HSE gives NaGdTe₂ (R-3m, no. 166) a theoretical min. direct gap of 1.97 eV and a theoretical band gap including spin-orbit coupling of 1.55 eV.
GW (G0W0@r2SCAN) predicts that kermesite (Sb₂OS₂) has a theoretical min. direct gap of 2.21 eV, a quasi-particle pole strength at the valence band top of 0.76, a quasiparticle weight at the conduction band minimum of 0.79, a theoretical band gap including spin-orbit coupling of 2.16 eV and a theoretical lowest direct energy gap with spin–orbit effects of 2.16 eV.
HSE gives CsSr₂BiO₅ (Immm, no. 71) a theoretical min. direct gap of 2.87 eV, a theoretical band gap including spin-orbit coupling of 2.81 eV and a theoretical lowest direct energy gap with spin–orbit effects of 2.91 eV.
HSE predicts that Ag₃Hf₂F₁₄ (P-1, no. 2) has a theoretical min. direct gap of 2.95 eV and a theoretical band gap including spin-orbit coupling of 2.87 eV.
HSE gives RbLiMgO₂ (C2/m, no. 12) a theoretical min. direct gap of 5.01 eV and a theoretical band gap including spin-orbit coupling of 4.96 eV.
HSE gives CsNaPdAs2 (Cmcm) a theoretical min. direct gap of 1.43 eV and a theoretical band gap including spin-orbit coupling of 1.35 eV.
HSE gives Y₂TeS₂ (Immm, no. 71) a theoretical min. direct gap of 2.84 eV, a theoretical band gap including spin-orbit coupling of 2.46 eV and a theoretical lowest direct energy gap with spin–orbit effects of 2.80 eV.
r2SCAN+rVV10 predicts that C₁₂H₂₀O₂ (P2₁, no. 4) has a theoretical min. direct gap of 4.82 eV.
HSE gives C20H22MnN12O4 (P-1) a theoretical min. direct gap of 3.71 eV.
HSE gives C₁₁H₁₆N₂O₆Zn (P1, no. 1) a theoretical min. direct gap of 5.34 eV and a theoretical band gap including spin-orbit coupling of 5.31 eV.
HSE gives LaVO4 (I41/a) a theoretical min. direct gap of 4.81 eV and a theoretical band gap including spin-orbit coupling of 4.68 eV. Experiment gives LaVO4 (monoclinic monazite, P21/c) a band gap of 3.5 eV (powder).
HSE gives Tl₃BS₃ (P2₁/m, no. 11) a theoretical min. direct gap of 2.02 eV, a theoretical band gap including spin-orbit coupling of 1.64 eV and a theoretical lowest direct energy gap with spin–orbit effects of 1.87 eV.